Simulation summary

Q: What does r²SCAN+rVV10 give for neutral interstitial hydrogen (H_i) in Ag2Cr3TaS8 (P2/m, no. 10) (28-atom cell) (remark: not the ground state)?
A: The calculated largest energy gap near the Fermi level is 0.608 eV and the calculated E_LUMO − E_HOMO is 0.608 eV.

Task: estimate the HSE result for an indium substitutional on tin (In_Sn) (site 1 of 2) in MgZnSn2As4 (I-4, no. 82) (1 in 10) (remark: doubtful: the k-mesh, or the interpolation on it, may be too coarse).
Answer: calculated largest energy gap near the Fermi level 0.936 eV

Task: estimate the HSE result for Cl substituting for Te (site 1 of 4) in Cd5Hg3Se4Te4 (Pm) (1 in 8).
Answer: calculated largest energy gap near the Fermi level 0.344 eV and calculated E_LUMO − E_HOMO 0.000 eV

Q: What does GW (G₀W₀@r²SCAN) give for Sn3Si3N8 (C2, no. 5)?
A: The calculated largest energy gap near the Fermi level is 2.817 eV and the calculated E_LUMO − E_HOMO is 2.817 eV.

Task: estimate the TASK result for Sr2ZrTiO6 (C2/m, no. 12).
Answer: calculated largest energy gap near the Fermi level 3.589 eV and calculated E_LUMO − E_HOMO 3.589 eV

Task: estimate the rVV10 result for a neutral fluorine vacancy defect (Vac_F) (site 2 of 3) in CrOF3 (P41, no. 76) (40-atom cell).
Answer: calculated largest energy gap near the Fermi level 0.438 eV and calculated E_LUMO − E_HOMO 0.438 eV

Q: What does HSE give for a hafnium substitutional on tantalum (Hf_Ta) in VTaO4 (I41md, no. 109) (1 in 6)?
A: The calculated largest energy gap near the Fermi level is 1.198 eV, the calculated E_LUMO − E_HOMO is 1.198 eV, the M_tot per cell is 11 Bohr magnetons and the largest atomic spin magnetic moment is 1.863 Bohr magnetons.

Q: What does DD-RSH-CAM give for a tellurium substitutional on sulfur (Te_S) (site 1 of 5) in Sn3PtS5Se3 (Pm, no. 6) (1 in 10)?
A: The calculated largest energy gap near the Fermi level is 1.394 eV and the calculated E_LUMO − E_HOMO is 1.394 eV.

Task: estimate the r²SCAN+rVV10 result for a neutral lithium vacancy defect (Vac_Li) in Li2MnI5 (Cm, no. 8) (32-atom cell) (remark: doubtful: the moment doesn't fit the electron count, so bands are partly filled on this k-mesh).
Answer: calculated largest energy gap near the Fermi level 1.030 eV and calculated E_LUMO − E_HOMO 0.000 eV

Q: What does r²SCAN give for a neutral oxygen vacancy defect (Vac_O) in KCdCO3F (P-6c2, no. 188) (42-atom cell)?
A: The calculated largest energy gap near the Fermi level is 2.913 eV and the calculated E_LUMO − E_HOMO is 2.913 eV.
When undoped KCdCO3F (P-6m2) is measured, the optical gap is 5.46 eV (powder, UV-vis diffuse reflectance).

Q: What does HSEsol give for a boron substitutional on silicon (B_Si) in K3SiTe3 (C2/m, no. 12) (1 in 4)?
A: The calculated largest energy gap near the Fermi level is 1.406 eV, the calculated E_LUMO − E_HOMO is 1.068 eV, the M_tot per cell is 1 Bohr magnetons and the largest atomic spin magnetic moment is 0.169 Bohr magnetons.

Task: estimate the HSE result for Li2AgMnCl6 (P1).
Answer: calculated largest energy gap near the Fermi level 2.093 eV, calculated E_LUMO − E_HOMO 0.788 eV and largest atomic spin magnetic moment 3.940 Bohr magnetons